{"formula": "orthorhombic Cu2GeS2Se", "sg": "Imm2, No. 44", "xc": "r²SCAN", "formation energy per atom [eV atom⁻¹]": -0.40}
{"formula": "In3BiSe", "sg": "P21/m", "xc": "r²SCAN", "remark": "doubtful: it includes the strain energy of another functional's geometry", "formation energy per atom [eV atom⁻¹]": -0.22}
{"formula": "Al4SnSiTe2", "sg": "I-4", "xc": "WC", "formation energy per atom [eV atom⁻¹]": -0.09}
{"formula": "hexagonal Hf5In", "sg": "P-62m, No. 189", "xc": "PBEsol", "formation energy per atom [eV atom⁻¹]": -0.08}
{"formula": "Rh3GeBi2", "sg": "Cmc21", "xc": "MACE-MPA-0 (machine-learned potential)", "formation energy per atom [eV atom⁻¹]": -0.33}
{"formula": "hexagonal Zr3CN2", "sg": "P-6m2, No. 187", "xc": "PET-OMat-S (machine-learned potential)", "formation energy per atom [eV atom⁻¹]": -1.42}
{"formula": "SrCuInSe3", "sg": "Cmcm", "xc": "PET-OMat-S (machine-learned potential)", "formation energy per atom [eV atom⁻¹]": -0.88}
{"formula": "monoclinic CoAsP", "sg": "P2_1/c, No. 14", "xc": "AM05", "remark": "doubtful: it includes the strain energy of another functional's geometry", "formation energy per atom [eV atom⁻¹]": -0.51}
{"formula": "hexagonal PtCu3", "sg": "P6_3/mmc, No. 194", "xc": "HSE06", "remark": "doubtful: it includes the strain energy of another functional's geometry", "formation energy per atom [eV atom⁻¹]": -0.16, "experiment": "PtCu3 (Pm-3m): formation enthalpy -43.2 kJ/mol"}
{"formula": "orthorhombic Ti5NbRu6", "sg": "Immm, No. 71", "xc": "PET-MAD-S 1.6 (machine-learned potential)", "formation energy per atom [eV atom⁻¹]": -0.76}
{"formula": "trigonal Mg2In7", "sg": "P-31m, No. 162", "xc": "HSE06", "remark": "doubtful: it includes the strain energy of another functional's geometry", "formation energy per atom [eV atom⁻¹]": -0.05}
{"formula": "hexagonal CaSb", "sg": "P6_3/mmc, No. 194", "xc": "MACE-MPA-0 (machine-learned potential)", "formation energy per atom [eV atom⁻¹]": -0.94}
{"formula": "orthorhombic MoRu3Al2", "sg": "Cmmm, No. 65", "xc": "OFR2", "formation energy per atom [eV atom⁻¹]": -0.50}
{"formula": "Cu4SnSiTe6", "sg": "Cm", "xc": "N12", "remark": "doubtful: it includes the strain energy of another functional's geometry", "formation energy per atom [eV atom⁻¹]": -0.08}
{"formula": "orthorhombic Ta3TiCo12", "sg": "Immm, No. 71", "xc": "PET-OMat-S (machine-learned potential)", "formation energy per atom [eV atom⁻¹]": -0.17}
{"formula": "tetragonal Nb4WSi3", "sg": "I4/mcm, No. 140", "xc": "r²SCAN+SOC", "remark": "doubtful: it includes the strain energy of another functional's geometry", "formation energy per atom [eV atom⁻¹]": -0.63}
{"formula": "monoclinic TiGeO4", "sg": "P2_1/c, No. 14", "xc": "r²SCAN+rVV10", "remark": "doubtful: it includes the strain energy of another functional's geometry", "formation energy per atom [eV atom⁻¹]": -2.65}
{"formula": "TiRuSi", "sg": "Pnma", "xc": "PET-OMat-S (machine-learned potential)", "formation energy per atom [eV atom⁻¹]": -0.81}
{"formula": "Sn3GeRuP4", "sg": "P1", "xc": "PBEsol", "formation energy per atom [eV atom⁻¹]": -0.17}
{"formula": "tetragonal Y5SnS4", "sg": "I4/m, No. 87", "xc": "r²SCAN", "formation energy per atom [eV atom⁻¹]": -1.99}
{"formula": "rhombohedral ScCuAg4", "sg": "R3m, No. 160", "xc": "PBEsol", "formation energy per atom [eV atom⁻¹]": -0.09}
{"formula": "monoclinic LiTlCl4", "sg": "C2/m, No. 12", "case": "2D slab, number of layers: 1", "xc": "rVV10", "formation energy per atom [eV atom⁻¹]": -1.18}
{"formula": "tetragonal Nb3Pd2", "sg": "I4/mmm, No. 139", "xc": "r²SCAN", "formation energy per atom [eV atom⁻¹]": -0.26}
{"formula": "trigonal TiCuAgF8", "sg": "P3m1, No. 156", "xc": "r²SCAN", "formation energy per atom [eV atom⁻¹]": -2.41}
{"formula": "trigonal Sr3Al3Ge2NbO14", "sg": "P321, No. 150", "xc": "PBEsol", "formation energy per atom [eV atom⁻¹]": -2.74}
{"formula": "cubic Hf3ZrCo4Ni4In4", "sg": "P-43m, No. 215", "xc": "BEEF-vdW", "remark": "doubtful", "formation energy per atom [eV atom⁻¹]": -0.31}
{"formula": "monoclinic Sn5HgSe6", "sg": "C2/m, No. 12", "xc": "BEEF-vdW", "remark": "doubtful: it includes the strain energy of another functional's geometry", "formation energy per atom [eV atom⁻¹]": -0.35}
{"formula": "orthorhombic Fe5Si", "sg": "Cmmm, No. 65", "xc": "PET-OMat-S (machine-learned potential)", "formation energy per atom [eV atom⁻¹]": -0.18}
{"formula": "tetragonal HfNbTi3C5", "sg": "I4mm, No. 107", "xc": "r²SCAN+D3(BJ)-ATM+SOC", "remark": "doubtful: it includes the strain energy of another functional's geometry", "formation energy per atom [eV atom⁻¹]": -0.99}
{"formula": "tetragonal SrCoRuGe2", "sg": "I-4m2, No. 119", "xc": "r²SCAN+rVV10", "formation energy per atom [eV atom⁻¹]": -0.45}
{"formula": "CSi2Ge", "sg": "Pmn21", "xc": "r²SCAN+rVV10", "remark": "doubtful: it includes the strain energy of another functional's geometry", "formation energy per atom [eV atom⁻¹]": 0.23}
{"formula": "tetragonal La5Se4S", "sg": "I4/mmm, No. 139", "xc": "PET-OMat-S (machine-learned potential)", "formation energy per atom [eV atom⁻¹]": -2.02}